- hexagonal molybdenum monophosphide, -0.8% biaxial strain in the (0001) plane: PET-MAD-S 1.6 (machine-learned potential) lowest optical phonon at the zone centre (negative if imaginary) 344.8 cm⁻¹
- Ruddlesden-Popper Sr2TiO4 (I4/mmm), -1% biaxial strain in the (110) plane: PBE lowest optical phonon at the zone centre (negative if imaginary) 98.28 cm⁻¹, mean electronic relative permittivity 4.998, long-wavelength refractive index (mean over directions) 2.236; vs observed: unstrained Sr2TiO4 (I4/mmm): electronic permittivity = 4.5 (powder, infrared reflectivity fit)
- orthorhombic ordered Nb0.5Ta0.5 (Cmmm): PBE lowest optical phonon at the zone centre (negative if imaginary) 112.3 cm⁻¹
- trigonal ordered ZnSe0.5Te0.5 (P3m1): PBE lowest optical phonon at the zone centre (negative if imaginary) 45.35 cm⁻¹
- cubic Cr6SiAs (Pm-3): MACE-MPA-0 (machine-learned potential) lowest optical phonon at the zone centre (negative if imaginary) 137.4 cm⁻¹
- Heusler MnFe2Al (Fm-3m): PET-OMat-S (machine-learned potential) (remark: not the ground state) lowest optical phonon at the zone centre (negative if imaginary) 235.1 cm⁻¹
- rhombohedral sodium magnesium manganese oxide Na2MgMn3O8 (R-3m): PET-OMat-S (machine-learned potential) lowest optical phonon at the zone centre (negative if imaginary) 190.2 cm⁻¹
- rhombohedral Cu2O (red copper oxide) (R-3m): PBEsol lowest optical phonon at the zone centre (negative if imaginary) 72.68 cm⁻¹